Calculated properties

Task: estimate the DFT-r2SCAN result for MoB (molybdenum monoboride) [P-6m2].
Answer: volume 11.4 Å³ per atom
In experiments on MoB (I41/amd), the volume is 10.23 Å³/atom (diffraction).